PET-OMAD-S (machine-learned potential) predicts that Mg2AsBr (P-6m2) has an average volume per atom of 25.6 Å³/atom.

DFT-PBE gives Li substituting for Si in diamond cubic Si (Fd-3m) (1 in 32) (remark: doubtful: the moment doesn't fit the electron count, so bands are partly filled on this k-mesh) a total spin magnetic moment of the cell of 1.668 μB and a highest spin magnetic moment among all atomic sites of 0.090 μB.

MACE-MPA-0+D3(BJ) (machine-learned potential) gives MgSn5O6 (Pmm2) a lowest zone-centre optic mode frequency (negative when imaginary) of 48.61 1/cm.

DFT-r2SCAN gives titanium orthosilicate (F-43m) (remark: doubtful) an average electron effective mass of 3.78 m₀.

PBEsol+D3(BJ) predicts that cuprite dicopper oxide (1 1 1) (7.3-Å-thick slab) has a calculated smallest direct gap of 0.602 eV. In experiments on bulk Cu2O (cuprite, Pn-3m), the band gap is 2.06 eV.

DFT-PBE gives ordered Rb<sub>2</sub>Se<sub>0.25</sub>S<sub>0.75</sub> (Pm-3m) (remark: doubtful) a hole effective mass (harmonic mean over directions) of 2.944 m₀.

DFT-PBE gives Ta on the W site (Ta<sub>W</sub>) in NbWSe<sub>3</sub>Te (P3m1) (1 of 4 replaced) (remark: doubtful) a density of states N(E) averaged over approximately E<sub>F</sub> ± 0.4 eV of 0.569 states/eV per atom.

rigid-ion Morse (force field) gives TiSnO<sub>4</sub> (Pmn2<sub>1</sub>) an average volume per atom of 11.2 Å³/atom.

PET-OMat-S (machine-learned potential) predicts that a neutral native O interstitial (O<sub>i</sub>) in B1 zinc monoxide (32-atom simulation cell, Zn-rich chemical potentials) has an energy of formation of 4.35 eV.

DFT-r2SCAN predicts that In on the Si site (In<sub>Si</sub>) (5-fold site) in CaIrSi<sub>3</sub> (I4mm) (1 of 15 replaced) has a density of states N(E) averaged over approximately E<sub>F</sub> ± 0.4 eV of 0.319 states/eV per atom.

DFT-r2SCAN predicts that the (010) surface of YbBiSb (Amm2) (9.1 Å film) (remark: doubtful) has a density of states N(E) averaged over approximately E<sub>F</sub> ± 0.2 eV of 0.905 states/eV per atom.

rVV10 predicts that a neutral native Sb interstitial (Sb<sub>i</sub>) in SbOBr<sub>3</sub> (C2/m) (30 atoms per supercell) has a maximum atomic displacement in the host lattice of 0.332 Å.

DFT-HSE06 predicts that a neutral Se antisite on the S site (Se<sub>S</sub>) (site 2 of 4) in a sheet of Hf<sub>3</sub>S<sub>4</sub>Se<sub>2</sub> (27 atoms per supercell) (remark: doubtful) has an ionization potential of 6.41 eV.

DFT-PBE gives the (001) surface of TiO2 (Pnma) (9.0 Å film) an ionization potential of 6.59 eV. As measured, TiO2 (P42/mnm) has an ionisation energy of 7.57 eV (single crystal, (001) face, UPS work function plus XPS valence-band edge).

rVV10 gives HfSnSe<sub>2</sub>Te<sub>2</sub> (P2/m) a unit-cell parameter a of 6.973 Å, a b of 3.883 Å, a unit cell dimension c of 7.216 Å, a density of 6.423 g/cc, a mean NN distance of 2.825 Å and a β (conventional cell) of 110.0 degrees.

DFT (LDA) predicts that RbKRe<sub>4</sub>As<sub>4</sub> (0 1 0) (C2/m) (5.9-Å-thick slab) has a density of states N(E) averaged over approximately E<sub>F</sub> ± 0.2 eV of 0.976 states/eV per atom.

SevenNet-0 (machine-learned potential) predicts that a neutral Cd vacancy in CdHg2SeTe2 (P3m1) (24-atom cell, from the pure elements) has an energy of formation of 1.68 eV.

DFT-PBEsol gives HfSiC<sub>2</sub> (11-20) (P3m1) (10.0-Å-thick slab) an electron affinity χ of 2.45 eV.

DFT-PBEsol gives a neutral Pb vacancy (V<sub>Pb</sub>) in PbSnS<sub>2</sub> (P-1) (32 atoms per supercell) a calculated highest occupied to lowest unoccupied eigenvalue gap of 0.000 eV.

DFT-r2SCAN gives a neutral In antisite on the Ni site (In<sub>Ni</sub>) in L21 Ni<sub>2</sub>MnIn (32 atoms per supercell) a density of states N(E) averaged over approximately E<sub>F</sub> ± 0.4 eV of 0.552 states/eV per atom, a spin polarisation in the vicinity of the Fermi level of -35.49 %, a total spin magnetic moment of the cell of 37.12 μB and a highest spin magnetic moment among all atomic sites of 3.909 μB.

vdW-DF2 gives TiVO<sub>4</sub> (0 1 0) (Cmmm) (9.9-Å-thick slab) (remark: doubtful: it includes the strain energy of another functional's geometry) an E<sub>surf</sub> of 0.57 J m-2.

PBEsol+D3 predicts that the (10-10) surface of InAlO3 (P63/mmc) (5.6 Å film) has a calculated smallest direct gap of 1.548 eV.

DFT-r2SCAN predicts that beta-potassium bismuth disulfide (11-20) (10.4-Å-thick slab) has an ionization potential of 4.46 eV.

DFT-PBEsol gives Ag<sub>3</sub>Br<sub>2</sub>I (I4/mmm) a C13 of 37.10 GPa, a C33 of 83.04 GPa and a C44 of 8.15 GPa.

MACE-MPA-0 (machine-learned potential) gives Sr<sub>2</sub>PdO<sub>3</sub> (0 0 1) (Immm) (6.4-Å-thick slab) an E<sub>surf</sub> of 0.65 J m-2.

PW91 gives the (10-10) surface of Ti2CN (R-3m) (4.3 Å film) (remark: doubtful: it includes the strain energy of another functional's geometry) an E<sub>surf</sub> of 3.42 J m-2.

DFT-PBE predicts that Mg<sub>2</sub>SO (1 1 0) (P4/mmm) (14.6-Å-thick slab) has a calculated energy gap of 3.08 eV.

DFT-PBEsol gives AlIn<sub>2</sub>GaN<sub>4</sub> (Cm) (remark: doubtful: it includes the strain energy of another functional's geometry) an enthalpy of mixing ΔH<sub>mix</sub> from the Cm end members In<sub>3</sub>GaN<sub>4</sub> and Al<sub>3</sub>GaN<sub>4</sub> of 35.04 meV per atom.

DFT-PBE gives Sr<sub>3</sub>ZrTiRuO<sub>9</sub> (P3m1) (remark: doubtful: it includes the strain energy of another functional's geometry) an enthalpy of mixing ΔH<sub>mix</sub> from the P-3m1 end members Sr<sub>3</sub>Ti<sub>2</sub>RuO<sub>9</sub> and Sr<sub>3</sub>Zr<sub>2</sub>RuO<sub>9</sub> of 1.243 meV per atom.

r2SCAN+rVV10 gives CsCl-type TiFe (1 1 0) (16.5-Å-thick slab) a density of states N(E) averaged over approximately E<sub>F</sub> ± 0.2 eV of 0.479 states/eV per atom.

HSE06@PBE predicts that monoclinic InGaO3 (C2/m) has a calculated smallest direct gap of 3.467 eV. Experiment gives it a band gap of 3.3 eV (β-Ga2O3 type, approximate).

DFT-r2SCAN gives SnHfGe<sub>2</sub> (11-20) (R3m) (17.4-Å-thick slab) (remark: doubtful: the cells may differ in a second way, such as a distortion that only some of them made, so their differences needn't come from the stated change) a vacuum work function of 4.42 eV.